According to r²SCAN, palmierite-type strontium orthovanadate has a lowest ω_opt(Γ) (< 0 if imaginary) of -68.66 cm⁻¹, a direction-averaged optical dielectric constant of 3.590, a long-wavelength refractive index n_∞ averaged over polarisation directions of 1.895 and a birefringence Δn (n_e − n_o) of 0.012.
According to PBEsol, LuAlSi2O7 (C2) has a bulk elastic modulus of 162 GPa.
According to r²SCAN+SOC, BiAg3Se4 (I-42m) has a volume per atom of 28.3 Å³ per atom.
At the PBEsol level, CdSe (Fm-3m) (+2% biaxial strain in the (001) plane) shows a lowest ω_opt(Γ) (< 0 if imaginary) of 66.04 cm⁻¹.
Measurements on AgAlO2 (P63/mmc) find a volume of 11.09 Å³/atom (diffraction). According to PET-OMAD-S+D3(BJ) (machine-learned potential), 2H-silver aluminium oxide has a volume per atom of 10.7 Å³ per atom.
In experiments on CsI (Pm-3m), the formation enthalpy is -346.6 kJ/mol (B2, 298.15 K). At the RPA@r²SCAN level, CsCl-type CsI (Pm-3m) shows a ΔH_f of -1.94 eV atom⁻¹.
According to LDA, InGa3Sb4 (Pmm2) (remark: doubtful: it includes the strain energy of another functional's geometry) has a ΔH_f of -0.10 eV atom⁻¹.
According to LAK, PdTa3 (Cmmm) has a calculated VBM–CBM gap of 0.00 eV.